DFT results

Within DFT (PBEsol), ordered Ba0.25Sr0.25Ca0.5Se2 in P422, #89 is found to have a volume per atom of 26.0 A^3/atom.
In experiments on C22H4F8O2 (P-1) at ambient pressure, the volume is 11.08 Å³/atom (296 K, diffraction). C22H4F8O2 in P-1, #2 (under an applied pressure of 6 GPa) was studied in HSE06+D3(BJ), where its volume per atom equals 8.8 A^3/atom.
Within MACE-MPA-0 (machine-learned potential), Ni12FeSn3 in P4/mmm, #123 is found to have a volume per atom of 12.4 A^3/atom.
Within r2SCAN meta-GGA, ordered GaTe0.5S0.5 in P4/mmm, #123 is found to have a volume per atom of 21.7 A^3/atom.
CrAlF6 in R-3 was studied in DFT (PBEsol), where its volume per atom equals 11.3 A^3/atom.
Within DFT (PBEsol), chalcopyrite SnZnP2 in I-42d, #122 is found to have a volume per atom of 22.3 A^3/atom.
In the lab, Ni2La3O7 (Cmcm) shows a volume of 12.56 Å³/atom (diffraction). Ni2La3O7 in I4/mmm, #139 was studied in r2SCAN+rVV10, where its volume per atom equals 12.3 A^3/atom.
In experiments on C6Cl2N4S2 (P21/c) at ambient pressure, the volume is 15.53 Å³/atom (293 K, diffraction). C6Cl2N4S2 in P21/c, #14 (under an applied pressure of 6 GPa) was studied in r2SCAN+D3(BJ), where its volume per atom equals 12.5 A^3/atom.
ZnTa3N in Cmcm, #63 (under an applied pressure of 4 GPa) was studied in DFT (PBEsol), where its volume per atom equals 13.7 A^3/atom.
Experimentally, unstrained AgSb2F12 (P-1) has a volume of 14.65 Å³/atom (diffraction). AgSb2F12 in P-1, #2 ((001) biaxial strain, ε = -0.8%) was studied in r2SCAN+D3(BJ), where its volume per atom equals 13.9 A^3/atom.
Ti3Co4Cu in R-3m was studied in r2SCAN meta-GGA, where its volume per atom equals 12.2 A^3/atom.
Ga3Al2P4Bi in R3m, #160 was studied in DFT (PBEsol), where its volume per atom equals 22.2 A^3/atom.
Pd8Ru in I4/mmm, #139 was studied in HSE06 hybrid DFT, where its volume per atom equals 15.0 A^3/atom.
Within HSE06 hybrid DFT, AgLiWO4 in I-4 is found to have a volume per atom of 16.3 A^3/atom.
Ni2AsI in R3m was studied in r2SCAN+rVV10, where its volume per atom equals 20.1 A^3/atom.
Within DFT (PBEsol), Tl3AgAu2Ca3 in P-62m, #189 ((0001) biaxial strain, ε = +1.5%) is found to have a volume per atom of 24.1 A^3/atom.